At the MACE-MPA-0 (machine-learned potential) level, LaBiAl2O6 in P4/mmm shows a bulk modulus of 197 GPa.
At the LDA level, Nb2S3Te in Imm2 shows a DOS within ~0.4 eV of EF of 0.691 states/eV per atom.
According to r2SCAN, trigonal tellurium ([11-20] axis strained uniaxially by -1.5%) has a volume per atom of 35.9 Å³/atom. In the lab, unstrained Te (P3121) shows a volume of 34.00 Å³/atom (diffraction).
At the PBE level, NaLiFe2P2 in P4mm (under biaxial strain of +1% in the (001) plane) shows a DOS within ~0.2 eV of EF of 0.431 states/eV per atom.
At the PBEsol level, AlAs (aluminium arsenide) (under biaxial strain of -0.5% in the (001) plane) shows a lowest zone-center optical phonon frequency (negative if imaginary) of 354.0 1/cm.
According to LDA, Li6MgCl8 in Fm-3m has a lattice parameter a of 9.989 Å, a volumetric mass density of 2.330 g cm⁻³, a mean nearest-neighbor separation of 2.476 Å, a shortest Mg nearest-neighbour distance of 2.451 Å and a first-shell Mg bond distance (max.) of 2.451 Å.
According to LDA, FeNiO2 in Imma has a DOS within ~0.4 eV of EF of 1.075 states/eV per atom, an electron spin polarization in an energy window around EF of -62.43 % and a maximum site-projected spin moment of 3.739 Bohr magnetons.
At the PBE level, Al6As5Sb in P3m1 (under biaxial strain of +1% in the (0001) plane) shows a lattice parameter a of 4.152 Å, a cell length c of 20.07 Å, a volumetric mass density of 3.647 g cm⁻³, a mean nearest-neighbor separation of 2.499 Å, a shortest As nearest-neighbour distance of 2.482 Å and a first-shell As bond distance (max.) of 2.523 Å.
According to PBEsol, Ca2ScSbO6 in I4/m (remark: doubtful) has a hole effective mass mh* harmonically averaged over directions of 2.012 m_0.
According to PBEsol, a 2D slab of As2S3 (arsenious sulfide) (same cell size and shape as As2Se3) has a mean nearest-neighbor separation of 2.366 Å, a distance between the outermost atomic planes of 5.035 Å and an average S-site bond length (first coordination sphere) of 2.452 Å.
According to RPBE, NaPb in P4/mmm has a volume per atom of 30.5 Å³/atom. In experiments on NaPb (I41/acd), the volume is 31.04 Å³/atom (diffraction).
According to optB86b-vdW, Sn3N4 (tritin tetranitride) in I-43d (remark: doubtful: the gap is so narrow that the bands may be inverted) has an electron effective mass of 0.12 m_0.
At the LDA level, WMo3S8 in P-6m2 shows a hole effective mass mh* harmonically averaged over directions of 0.754 m_0.
According to r2SCAN, MgAg5Cd4 in P4/mmm (-3% biaxial strain in the (110) plane) has a lattice parameter a of 3.380 Å, a cell length c of 15.67 Å, a volumetric mass density of 9.416 g cm⁻³, a mean nearest-neighbor separation of 2.798 Å, a shortest Cd nearest-neighbour distance of 2.808 Å and a first-shell Cd bond distance (max.) of 3.380 Å.
At the PET-OMAD-S+D3(BJ) (machine-learned potential) level, Li2GaAlO4 in C2/m (under biaxial strain of +3% in the (010) plane) shows an E_strain of 14.11 meV per atom and a mean in-plane normal stress in the tension-positive convention of 8.774 GPa.
According to Stillinger-Weber (force field), CdHgZnTe3 in P3m1 (under biaxial strain of -1.2% in the (0001) plane) has an E_strain of 2.466 meV per atom and a mean in-plane normal stress in the tension-positive convention of -1.045 GPa.
According to MACE-MPA-0 (machine-learned potential), Cu2AlBC2 in P-6m2 has a heat of formation of 0.80 eV atom⁻¹.
At the PBE level, LaFe2CoSi2 in P6/mmm shows a maximum site-projected spin moment of 0.710 Bohr magnetons.
According to HSE06, Ca3Mn2O8 in R-3m has a computed band gap of 3.08 eV.
At the PBEsol level, InGa3N4 in P-4m2 (under biaxial strain of +2.4% in the (001) plane) shows an out-of-plane strain normal to (001) of -2.802 %.
According to PBE, Cu2FeSnS4 (copper iron tin sulphide) in Fmm2 (under biaxial strain of +3% in the (001) plane) has a maximum site-projected spin moment of 3.142 Bohr magnetons, an E_strain of 8.489 meV per atom and a mean in-plane normal stress in the tension-positive convention of 2.293 GPa.
At the PBE+D3(BJ) level, TlIn2P3 in P3m1 shows a volume per atom of 26.5 Å³/atom.
According to PBEsol, CaZrPd4Sb2 in R-3m (at 2 GPa) has a lattice parameter a of 4.655 Å, a cell length c of 23.36 Å, a volumetric mass density of 9.097 g cm⁻³, a mean nearest-neighbor separation of 2.734 Å and an average distance from the Sb site to its 14 nearest neighbors of 3.071 Å.
At the PBEsol level, Mo (molybdenum) shows a lattice parameter a of 3.132 Å, a volumetric mass density of 10.38 g cm⁻³ and a mean nearest-neighbor separation of 2.712 Å. Experiment gives it a = 3.147 Å (body-centred cubic) and a density of 10220 kg/m³ (>99% pure).
According to r2SCAN, AlPO4 in I-4 has a volume per atom of 15.4 Å³/atom. As measured, it has a volume of 12.94 Å³/atom (diffraction).
According to HSE06, Cu2Se (dicopper selenide) in Pn-3m has a computed band gap of 2.48 eV. In the lab, Cu2Se (phase not stated) shows a band gap of 1.4 eV.
According to optB86b-vdW, hexagonal niobium diboride has a lowest zone-center optical phonon frequency (negative if imaginary) of 420.4 1/cm.
According to PBE+D3(BJ), Zn3SSeTe in P3m1 (under biaxial strain of -0.75% in the (0001) plane) has a hole effective mass mh* harmonically averaged over directions of 0.233 m_0, an E_strain of 1.029 meV per atom and a mean in-plane normal stress in the tension-positive convention of -0.923 GPa.
According to r2SCAN, Cd5S2SeTe2 in R3m (-2.25% uniaxial strain along [0001]) has a mean transverse normal strain of 0.697 %.
According to PBEsol, Cr4ZnSiC2 in P-6m2 has a computed band gap of 0.00 eV.
According to PBE0, CsCrP2Se7 in C2 has a maximum site-projected spin moment of 3.153 Bohr magnetons.
At the r2SCAN level, ZnInAlO4 in Imma (-1.5% uniaxial strain along [010]) (remark: doubtful) shows a hole effective mass mh* harmonically averaged over directions of 1.383 m_0.